Compound; Space group; System; lab value; Theory; Calculated E_gap [eV]
cubic YAuZn4; F-43m; cell parameters taken from YRhZn4; -; PBEsol; 0.00
tetragonal CuNiO2; I4122; (100)-plane biaxial strain: +2%; CuNiO2 (phase not stated): band gap 2.4 eV (sol-gel film on p-Si); HSE06; 0.00
orthopyroxene MgGeO3; -; (001)-plane biaxial strain: -2.25%; unstrained MgGeO3 (Pbca): optical gap 5.68 eV (polycrystal, 295 K, diffuse reflectance); CAM-B3LYP; 8.47
monoclinic HfZr2N3; P21/m; -; -; HSEsol; 0.00
monoclinic W2Mo2S2Te5Se; Cm; -; -; rev-vdW-DF2; 0.76
rhombohedral Ga2Al2BAs5; R3m; -1.2% [0001] uniaxial strain; -; HSE06; 0.92
Ti2MoWAg6Al6; Fmmm; -1.2% uniaxial strain along [010]; -; LDA; 0.00
AlAsSSe3; P1; -0.8% uniaxial strain along [010]; -; QSGW; 2.84
monoclinic Ti3Si5Ge; C2; -1.5% [100] uniaxial strain; -; r2SCAN; 0.00
rhombohedral Cs3RhF6; R-3; -; -; PBEsol; 2.07
orthorhombic CSe2; Pnma; -; -; r²SCAN+D3(BJ); 2.26
ZrPt2S2Se4; P-3m1; -; -; HSE06+D3(BJ); 0.23